Calculated properties

Experimentally, MnFe2Al (Fm-3m) has a saturation moment per atom of 0.3425 μB (2 K, spontaneous magnetization). With LDA, we obtain for MnFe₂Al in Fm-3m (remark: not the ground state) a net magnetization of 0.50 μB per atom.
With GGA-PBEsol, we obtain for Nb₂MoCo in P4/mmm (ε_[001] = +3.6%, uniaxial) a net magnetization of 0.25 μB per atom.
In experiments on unstrained CoPt (P4/mmm), the net moment is 1.2 μB/atom. Calculations on L10 CoPt (ε_[110] = +2.4%, uniaxial) with HSE yield a net magnetization of 1.27 μB per atom.
With r²SCAN, we obtain for Ni5Cu in P4/mmm a net magnetization of 0.59 μB per atom.
With r2SCAN+rVV10, we obtain for VMn₂Zn in P4/mmm (remark: doubtful) a net magnetization of 1.07 μB per atom.
Calculations on MnIn₄ in Im-3m with PBEsol+SOC yield a net magnetization of 0.00 μB per atom.
When CoPt3 (Pm-3m) is measured, the saturation moment per atom is 0.7 μB. Calculations on CoPt3 in Pm-3m with WC yield a net magnetization of 0.70 μB per atom.
Calculations on Rb₄RuO₄ in C2/m (+2.25% [100]/[010] shear strain) with vdW-DF-cx yield a net magnetization of 0.22 μB per atom.
With AM05, we obtain for MgNiO₂ in Pmmm (ε_[001] = -3%, uniaxial) a net magnetization of 0.00 μB per atom.
Calculations on MoPt₂Se₄Te₂ in C2/m with optPBE-vdW yield a net magnetization of 0.25 μB per atom.
With PBEsol+U, we obtain for EuAg₅ in F-43m a net magnetization of 1.21 μB per atom.
With HSE06+D3(BJ), we obtain for VHfS₄ in P-6m2 a net magnetization of 0.17 μB per atom.
Calculations on Ni₇Zn in Fm-3m with OFR2 yield a net magnetization of 0.41 μB per atom.
With GGA-PBEsol, we obtain for MnO in P6₃mc (remark: not the ground state) a net magnetization of 2.49 μB per atom.
Calculations on Ba₂OsInO₆ in Fm-3m with HSEsol (remark: not the ground state) yield a net magnetization of 0.30 μB per atom.
With HSE, we obtain for ZrWCoSi2 in I-4m2 a net magnetization of 0.55 μB per atom.